When Mg5Au3 [Cmmm] is calculated with HSE06, the DOS near EF (about ±0.2 eV) is 0.233 states/eV per atom.
When rutile vanadium dioxide is calculated with PBEsol, the net magnetization is 0.33 μB/atom.
When Cd2Se3TeZn2 [C2, monoclinic] is calculated with HSE06, the d_min(Zn–first shell) is 2.478 Å and the longest Zn bond length in the first coordination shell is 2.641 Å.
When Fe5RhPt2 [I4/mmm] (-1% biaxial strain in the (001) plane) is calculated with PBEsol (remark: doubtful), the strain energy per atom is 2.059 meV/atom.
When thallium lead iodide (TlPbI3) [Cmcm, orthorhombic] (+3.6% biaxial strain in (001), no Poisson relaxation) is calculated with r²SCAN, the strain energy per atom is 12.19 meV/atom and the mean in-plane stress σ∥ (positive = tensile) is 1.175 GPa.
When MgRuNi2C (magnesium ruthenium nickel carbide) [P4/mmm, tetragonal] is calculated with MACE-MPA-0 (machine-learned potential), the second-order elastic constant C44 is 56.61 GPa, the ν (Hill average) is 0.322, the polycrystalline longitudinal elastic wave velocity vl is 6.096 km/s, the polycrystalline shear wave velocity is 3.121 km/s and the Debye temperature from elastic constants is 457.7 K.
We ran PBEsol on the Ti-Nb compound Ti5Nb [Amm2, orthorhombic] and found that its volume per atom is 16.8 Å3/atom.
We ran SOGGA on As2Ni8P [C2/m, monoclinic] and found that its DOS near EF (about ±0.4 eV) is 0.581 states/eV per atom.
In the lab, BaS (Fm-3m) shows a volume of 32.58 Å³/atom (diffraction). When barium sulfide (BaS) [P63/mmc, hexagonal] is calculated with PET-OMAD-S (machine-learned potential), the volume per atom is 31.3 Å3/atom.
We ran PBEsol on NaMgYI6 (sodium magnesium yttrium iodide) [P312, trigonal] and found that its second-order elastic constant C13 is 9.01 GPa, its second-order elastic constant C33 is 19.21 GPa, its second-order elastic constant C44 is 5.82 GPa, its ν (Hill average) is 0.305, its polycrystalline longitudinal elastic wave velocity vl is 2.364 km/s and its polycrystalline shear wave velocity is 1.253 km/s.
When the Rh-Cu-Al compound Rh4CuAl3 [Pmmm, orthorhombic] (at 1.5 gigapascals) is calculated with r²SCAN, the longest Rh bond length in the first coordination shell is 2.989 Å and the relative volume change is -0.689 %.
When bromoform (CHBr3) [P63, hexagonal] (at 4 gigapascals) is calculated with rVV10, the effective mass of electrons is 0.84 m₀.
When BrIOSc2 [C2/m, monoclinic] is calculated with HLE16, the calculated band gap is 0.26 eV.
We ran PBEsol on Ni4O4STe3 [I4mm, tetragonal] (spin-polarized, FM) and found that its net magnetization is 0.02 μB/atom.
We ran HSE06 on the Nb-Mo compound Nb7Mo [P4/mmm, tetragonal] ((110)-plane biaxial strain: -1.5%) and found that its volume per atom is 17.4 Å3/atom.
We ran revTPSS on AsBHfTi [P63mc, hexagonal] and found that its E_form is -0.83 eV/atom.
We ran PBEsol+DMFT on the Ti-Au compound TiAu4 [I4/m, tetragonal] and found that its largest persistent d-electron local moment in the paramagnet is 0.339 μB, its maximum equal-time d-shell moment is 1.685 μB and its quasi-particle mass in units of the bare band mass is 1.290.
We ran HSE06 on Hg2Cd3Te5 (mercury cadmium telluride) [R3m, rhombohedral] ((11-20)-plane biaxial strain: +2%) and found that its volume per atom is 36.2 Å3/atom.
When InNiSb (indium nickel antimonide) [F-43m, cubic] is calculated with PBEsol, the E_form is -0.17 eV/atom.
In the lab, ZnAs2 (P21/c) shows a formation enthalpy of -73.61 kJ/mol (emf of a molten-salt cell). When zinc diarsenide (ZnAs2) [Pa-3, cubic] is calculated with r²SCAN, the E_form is 0.10 eV/atom.
When the Ta-Pd-Zn compound TaPd6Zn [P4/mmm, tetragonal] is calculated with r²SCAN, the E_form is -0.49 eV/atom.
When potassium niobate (KNbO3) [Amm2, orthorhombic] (at 10 gigapascals) is calculated with mTASK (remark: doubtful), the hole conductivity effective mass (directional harmonic mean) is 1.446 m₀.
In the lab, HfVF6 (Fm-3m) shows a = 8.042 Å (diffraction). We ran r²SCAN on HfVF6 (hafnium vanadium fluoride) [Fm-3m, cubic] and found that its lattice parameter a is 8.106 Å and its theoretical density is 4.283 g/cm3.
When SbSc3Te2 [C2/c, monoclinic] is calculated with PBEsol, the E_form is -1.12 eV/atom.
When joséite-B (Bi4STe2) is calculated with r2SCAN+D3(BJ), the compression modulus is 33 GPa.
We ran PET-OMat-S (machine-learned potential) on the La-Y-Li-Al compound LaYLiAl [P4mm, tetragonal] and found that its second-order elastic constant C44 is 30.75 GPa, its ν (Hill average) is 0.239, its polycrystalline longitudinal elastic wave velocity vl is 4.108 km/s, its polycrystalline shear wave velocity is 2.405 km/s and its Debye temperature from elastic constants is 266.2 K.
We ran PBEsol on CsInMo2O8 (cesium indium molybdenum oxide) [P-3m1, trigonal] (+2.4% [11-20] uniaxial strain) and found that its strain energy per atom is 1.900 meV/atom and its uniaxial stress σ (positive in tension) is 1.377 GPa.
When rhodochrosite (manganese carbonate) (+2% [0001] uniaxial strain) is calculated with PBEsol, the net magnetization is 0.00 μB/atom.
In the lab, unstrained Co2GeMn (Fm-3m) shows an ordered moment of 3.25 μB (for Mn, XMCD). We ran HSE06 on Heusler Co2GeMn ((111)-plane biaxial strain: -2%) and found that its DOS near EF (about ±0.2 eV) is 0.344 states/eV per atom, its spin polarization P close to the Fermi level is -2.84 %, its largest on-site spin moment is 3.576 μB, its strain energy per atom is 10.96 meV/atom and its mean in-plane stress σ∥ (positive = tensile) is -7.963 GPa.
When TaRuCo2 [I4/mmm] is calculated with SevenNet-0 (machine-learned potential), the volume per atom is 12.9 Å3/atom.
When CSbV2 [P63/mmc, hexagonal] is calculated with r²SCAN, the E_form is -0.37 eV/atom.
Measurements on FePt3 (disordered fcc, Fm-3m) find a saturation moment per atom of 1 μB (disordered by cold working, low temperature). When the Fe-Pt compound FePt3 [P4/mmm, tetragonal] is calculated with rVV10, the net magnetization is 0.00 μB/atom.